First-principles data

SevenNet-0 (machine-learned potential) gives cubic TiAl12 (space group Im-3) an isotropic aggregate V_P of 6.109 km s⁻¹, an aggregate shear-wave velocity V_S of 2.747 km s⁻¹ and an elastic Debye temperature θ_D of 360.7 K. LAK predicts that trigonal CuZn2O3 (space group P3m1) has a DOS within ~0.4 eV of E_F of 0.436 states/eV per atom. MACE-MPA-0 (machine-learned potential) predicts that cubic ZnFe2Se4 (space group Fd-3m) has a volume per atom of 19.1 Å3/atom. r2SCAN+rVV10 predicts that VNbSe4 (space group P-6m2) has a DOS within ~0.2 eV of E_F of 0.501 states/eV per atom, a near-E_F spin polarization of 12.66 % and a largest on-site spin moment of 1.158 Bohr magnetons. DFT (PBEsol) predicts that Pd2GeAl (space group C222) has a calculated density of 8.585 g cm⁻³, a mean NN distance of 2.538 angstrom, a cell length a of 2.922 angstrom, a b lattice parameter of 8.380 angstrom, a c of 4.936 angstrom and an average distance from the Al site to its 4 nearest neighbors of 2.536 angstrom. GW (G0W0@PBE) predicts that rhombohedral NaNbO3 (space group R3m) has a calculated band gap of 3.86 eV. Experimentally, NaNbO3 (Pbcm) has a band gap of 3.4 eV (photoconductivity). DFT (PBEsol) gives tetragonal Na2Zn2CSe (space group P4mm) (uniaxially strained by +2.4% along [001], zero transverse strain) a mean NN distance of 2.449 angstrom and a shortest center-to-vertex distance in the Na coordination polyhedron of 2.794 angstrom. DFT (PBEsol) predicts that orthorhombic CoPtPdNi (space group Pmmm) has a calculated density of 13.63 g cm⁻³, a mean NN distance of 2.599 angstrom, a cell length a of 3.591 angstrom, a b lattice parameter of 3.757 angstrom, a c of 3.785 angstrom and an average distance from the Co site to its 12 nearest neighbors of 2.625 angstrom. HSE06+D3(BJ) gives trigonal Ge11Si (space group P3m1) a calculated smallest valence-to-conduction band gap at the same k-point of 0.880 eV. HSE06 hybrid DFT predicts that CsBaClI2 (space group Pmmm) has a calculated band gap of 4.54 eV. rigid-ion Morse (force field) gives delafossite CuAlO2 (space group R-3m) (+1.6% equibiaxial strain in (0001), other strain components zero) a total energy per atom referenced to zero strain of 5.974 meV atom⁻¹ and an average in-plane stress (tensile positive) of 5.864 GPa. MACE-MPA-0 (machine-learned potential) gives monoclinic ordered Ta0.5Nb0.5W (space group P2/m) (+1.5% [010] uniaxial strain) a total energy per atom referenced to zero strain of 2.795 meV atom⁻¹ and a stress along the uniaxial loading direction (positive for tension) of 3.564 GPa. DFT (PBE) gives HfZrO4 (space group Cmmm) a volume per atom of 13.0 Å3/atom. SevenNet-0 (machine-learned potential) predicts that tetragonal BaMnSb2 (space group I4/mmm) (2 GPa) has a volume per atom of 29.5 Å3/atom. Experiment gives BaMnSb2 (I4/mmm) at ambient pressure a volume of 31.22 Å³/atom (diffraction). DFT (PBEsol) gives rhombohedral MgZnGaAl3O8 (space group R3m) an average electron effective mass of 0.33 m0. r2SCAN meta-GGA gives hexagonal TlLi2CuS2 (space group P-6m2) a calculated band gap of 0.00 eV. DFT (PBEsol) predicts that tetragonal HgPtAs (space group P4/nmm) (1.5 GPa) (remark: doubtful) has a DOS within ~0.2 eV of E_F of 0.433 states/eV per atom. HSE06@PBE predicts that tetragonal ordered Cd0.5Hg0.5I2 (space group P-4m2) (-2.25% equibiaxial strain in (001), other strain components zero) has a calculated smallest valence-to-conduction band gap at the same k-point of 2.373 eV. PET-OMat-S+D3(BJ) (machine-learned potential) predicts that wurtzite GaN (space group P63mc) has a volume per atom of 11.5 Å3/atom. Experimentally, GaN (P63mc) has a volume of 11.52 Å³/atom (diffraction). MACE-MPA-0+D3(BJ) (machine-learned potential) predicts that AuBr (space group P42/ncm) (remark: without LO-TO splitting) has a maximum zone-center phonon frequency (no LO-TO splitting) of 243 cm^-1. HSE06@PBE predicts that ZrF4 (space group Ccce) has a calculated band gap of 8.31 eV. LAK gives rhombohedral Pb2BiTaO6 (space group R-3) an average electron effective mass of 0.62 m0. MACE-MPA-0 (machine-learned potential) gives orthorhombic GeHfO4 (space group Cmmm) a volume per atom of 11.2 Å3/atom. In the lab, GeHfO4 (I41/a) shows a volume of 10.34 Å³/atom (diffraction). DFT-LDA gives trigonal TiSiC2 (space group P3m1) (under biaxial strain of +1% in the (0001) plane) a volume per atom of 11.6 Å3/atom.